Simulation summary

NiGaCr₄S₈ [F4̄3m] was studied in r2SCAN and PBEsol+U (remark: signs depend on the cell's orientation), where its piezoelectric stress coefficient (e14) equals 0.03 C/m².
Within r2SCAN, La₂N₂S [C2/c] is found to have a rms displacement along one axis at 0 K (La) of 0.034 Å, a rms displacement along one axis at 0 K (N) of 0.059 Å and a rms displacement along one axis at 0 K (S) of 0.051 Å.
Y₃Si₆N₁₁ [P4bm] was studied in r2SCAN (remark: without LO-TO splitting), where its highest zone-center phonon equals 1193 cm-1.
Within r2SCAN, B27 TiSi is found to have a resistivity at 300 K (a) of 21 μΩ cm, a resistivity at 300 K (b) of 20 μΩ cm and a resistivity at 300 K (c) of 21 μΩ cm. As measured, it has a resistivity of 60 μΩ cm (300 K).
La₃MnInS₇ [P6₃] (for T = 300 K) was studied in r2SCAN, where its lattice thermal conductivity (a) equals 1.1 W/(m K), its lattice thermal conductivity (b) equals 1.1 W/(m K) and its lattice thermal conductivity (c) equals 1.8 W/(m K).
Within HSE06, ZnBe₂Te₃ [Cc] is found to have an electronic permittivity of 7.01, a refractive index of 2.65, a birefringence of 0.015, a reflectance below the gap of 0.204 and an electronic polarisability of 23.4 Å³ per formula unit.
Ca₅Co₂Sc₂O₁₂ [C2] was studied in r2SCAN+U and HSE06 (remark: signs depend on the cell's orientation), where its piezoelectric stress coefficient (e34) equals 0.11 C/m² and its piezoelectric stress coefficient (e36) equals -0.05 C/m².
Within r2SCAN+U, MgCoMn₃O₈ [C2/m] (remark: has imaginary modes; without LO-TO splitting) is found to have a highest zone-center phonon of 628 cm-1.
Within r2SCAN, TiCoBi [F-43m] is found to have a highest phonon frequency of 299 cm-1, a highest longitudinal phonon frequency at gamma of 299 cm-1, a mean phonon frequency of 183 cm-1, a Debye temperature of the mean phonon frequency of 351 K, a widest phonon gap of 55 cm-1 and a zero point energy of 34.1 meV/atom.
Cu₂FeSiSe₄ [I4̄2m] was studied in r2SCAN and PBEsol+U, where its largest longitudinal e equals 0.04 C/m², its largest longitudinal d equals 0.6 pC/N, its largest shear d equals 2.5 pC/N, its size of hydrostatic d equals 0.0 pC/N, its largest longitudinal g equals 5.6 mV m/N and its largest thickness coupling k2 equals 0.0 %.
KV(HPO3)2 [Cmc21] was studied in r2SCAN+U, where its calculated least direct gap equals 1.28 eV.
Ca₂CrNbO₆ [P2₁/c] (for T = 600 K) was studied in r2SCAN+U, where its frequency below which heat is carried in 100 nm grains (50%) equals 96 cm-1 and its frequency below which heat is carried in 100 nm grains (90%) equals 309 cm-1.
CuAsTeO₆ [P3̄1c] was studied in r2SCAN, where its vibrational free energy (50 K) equals 69 meV/atom, its vibrational free energy (100 K) equals 67 meV/atom, its vibrational free energy (200 K) equals 57 meV/atom, its vibrational free energy (298 K) equals 40 meV/atom, its vibrational free energy (600 K) equals -47 meV/atom and its vibrational free energy (1000 K) equals -216 meV/atom.
TiPd4Al5 [P4/mmm] was studied in r2SCAN, where its mean on site force constant (Ti) equals 139 N/m, its mean on site force constant (Pd) equals 91 N/m and its mean on site force constant (Al) equals 113 N/m.
Hole-type charge carriers in chalcopyrite MgSnAs₂ [I4̄2d] was studied in HSE06 + spin-orbit coupling, where its Seebeck coefficient at 900 K (doping 1e+18 per cm³) equals 656 μV/K, its Seebeck coefficient at 900 K (doping 1e+19 per cm³) equals 459 μV/K, its Seebeck coefficient at 900 K (doping 1e+20 per cm³) equals 271 μV/K and its Seebeck coefficient at 900 K (doping 1e+21 per cm³) equals 120 μV/K.
ordered Mg₀.₅Hg₀.₅SiP₂ [I4̄] was studied in r2SCAN, where its band gap's slope at 300 K equals -0.52 meV/K, its band gap's zero point shift equals -103 meV, its band gap's shift at 300 K equals -205 meV, its band gap's change from 0 to 300 K equals -102 meV and its mean electronic permittivity equals 9.70.